| Compound | Symmetry | Case | Theory | Remark | Result | expt. |
|---|---|---|---|---|---|---|
| Sb5Te4 | C2/m | - | DFT (PBEsol) | - | atomic volume 30.8 Å³/atom | - |
| cristobalite-type GeO2 | P4_12_12, no. 92 | - | DFT (r2SCAN) | without LO-TO splitting | top zone-centre optical mode 947 cm-1 | GeO2 (rutile, P42/mnm): highest zone-centre phonon 870 cm⁻¹ (single crystal, nonpolarized backscattering Raman) |
| AgGaSiTe4 | I-4, no. 82 | - | r2SCAN+rVV10 | - | density 5.48 g/cm³; energy above the convex hull of competing phases 11 meV/atom; atomisation energy per atom 3.21 eV/atom | - |
| Na3PO4 | R3c | - | DFT (r2SCAN) | - | atomic volume 12.6 Å³/atom | - |
| AgHg2SbI2 | I-42d, no. 122 | - | r2SCAN, averaged at 300 K | - | ⟨mh*⟩ 1.07 mₑ | - |
| Ta2SiNS4 | P-3m1, no. 164 | - | r2SCAN+rVV10 | - | ΔEf -1.00 eV/atom | - |
| Tc5ZnGa3Si6 | P1, no. 1 | gap: G0W0, wavelength: 589, thickness: 500 | an independent-particle absorption spectrum (r2SCAN, shifted to G0W0's gap) | - | calculated offset of the absorption edge above Eg 0.19 eV; index of refraction at 589 nm 4.85; refractive-index anisotropy at 589 nm 0.321 | - |
| La2ScSi2 | P4/mbm, no. 127 | - | r2SCAN+rVV10 | - | site magnetic moment (max.) 0.14 Bohr magnetons; Js 0.04 T; magnitude of the spin polarization at the Fermi level 8 % | - |
| HgInAlS4 | I-4, no. 82 | - | hybrid DFT (HSE06) | - | atomic volume 24.9 Å³/atom | - |
| Ba3PdGa5 | P-62m, no. 189 | - | DFT (PBEsol) | - | ΔEf -0.50 eV/atom | - |
| KFe2AsSe | Amm2, no. 38 | - | DFT (r2SCAN) | - | magnetic moment 0.00 μB per atom | - |
| BiCd2O2(AsO4) | Cmc2_1, no. 36 | - | hybrid DFT (HSE06) | - | magnetic moment 0.00 μB per atom | - |